Computed values

hexagonal-diamond Ge (space group P63/mmc)
functional: GFN1-xTB (tight binding)
volume: 24.3 Å³ per atom
expt.: Ge (Fd-3m): volume 22.63 Å³/atom (298 K, diffraction)

AsGa6P5 (space group P3m1, #156)
functional: HSE06
calculated E_gap: 1.73 eV

S8Sn3Ti (space group R-3m, #166)
functional: PET-OMat-S (machine-learned potential)
C44: 24.40 GPa
Poisson's ratio (Voigt–Reuss–Hill average): 0.224
longitudinal wave velocity of the polycrystalline aggregate: 4.285 km s⁻¹
transverse sound velocity v_t of the polycrystalline aggregate: 2.556 km s⁻¹
elastic Debye temperature θ_D: 294.5 K

CuAl4 (space group C2/m), at 10 GPa
functional: PBE
average DOS within approximately ±0.2 eV of the Fermi level: 0.343 states/eV per atom

MoS2Te2W (space group P-6m2, #187), ε_[0001] = -1%, uniaxial
functional: PBE+D3(BJ)
calculated E_gap: 0.00 eV

Ga3AsSb2 (space group I-4m2), +2.4% uniaxial strain along [001], other dimensions held
functional: PBEsol
strain energy per atom: 3.846 meV per atom
tension-positive uniaxial stress: 2.061 GPa

BrGe2P, 2D sheet, in-plane strain: +2%, biaxial
functional: PBEsol
ionization potential: 5.46 eV

ordered Sn0.1Si0.4Ge0.5 (space group Cm, #8), ε_[001] = -2%, uniaxial
functional: r²SCAN
distance from silicon to the furthest atom in its first coordination sphere: 2.421 Å
avg. transverse strain ε_T: 0.329 %

Al2O6ScY (space group P-3m1, #164), at p = 5 GPa
functional: PBEsol
calculated E_gap: 3.85 eV

Al2GaN3 (space group Cm, #8), biaxially strained by +0.5% in the (001) plane
functional: PBE
calculated direct gap E_g,dir: 3.118 eV
expt.: Al2GaN3 (alloy, P63mc): band gap 4.87 eV (film, optical transmittance and reflectance)

cubic zinc monosulfide, biaxially strained by -1.2% in the (001) plane
functional: PBE
static ε_r: 9.2
expt.: unstrained ZnS (β, F-43m): static permittivity 8.3

AuInTe2 (space group P-6m2, #187), at p = 1 GPa
functional: LDA
volume: 31.9 Å³ per atom

Ce3ZrO8 (space group C2/m), +0.75% biaxial strain in the (100) plane
functional: PBEsol
unit-cell parameter a: 12.32 Å
b-axis lattice constant: 3.801 Å
unit-cell edge length c: 6.561 Å
density: 7.021 g/cm^3
average nearest-neighbor distance: 2.248 Å
minimum distance from O to its nearest neighbors: 2.201 Å

N6Nb4TiZr (space group C2, #5), +1.6% biaxial strain in (001), no Poisson relaxation
functional: r²SCAN
average DOS within approximately ±0.4 eV of the Fermi level: 0.374 states/eV per atom
strain energy per atom: 10.83 meV per atom
mean in-plane normal stress in the tension-positive convention: 10.01 GPa

copper dichloride, 2D sheet, in-plane strain: +1%, biaxial
functional: HSEsol
net magnetization: 0.33 μB per atom

CrMoN2 (space group P-3m1, #164)
functional: r²SCAN
formation energy: -0.49 eV/atom

NiPd (space group P-6m2, #187), lattice parameters set to NiCu values
functional: PBEsol
average nearest-neighbor distance: 2.467 Å
average distance from the Pd site to its 12 nearest neighbors: 2.481 Å

stishovite (silicon(IV) oxide) (space group P4_2/mnm, #136), at p = 4 GPa
functional: PBE+D3
calculated direct gap E_g,dir: 5.624 eV
expt.: SiO2 (P42/mnm) at ambient pressure: optical gap 8.75 eV (single crystal, 290 K, optical absorption threshold)

ordered W0.25Mo0.75S2 (space group P-6m2, #187), biaxially strained by +1% in the (0001) plane
functional: r2SCAN+rVV10
calculated E_gap: 0.84 eV

AgKO4Sc2 (space group C2/m, #12)
functional: LDA
remark: doubtful
harmonic mean of the directional hole effective masses: 1.228 m_0

HgLiP (space group F-43m, #216)
functional: LDA
calculated E_gap: 0.00 eV

GaIn2P3 (space group P3m1, #156)
functional: PBE
formation energy: -0.27 eV/atom

NbS4W (space group P-6m2, #187), biaxially strained by +0.5% in the (0001) plane
functional: PBE+D3(BJ)
strain perpendicular to the (0001) plane: -0.098 %

PtNiSi4 (space group R-3m)
functional: PBEsol
volume: 14.6 Å³ per atom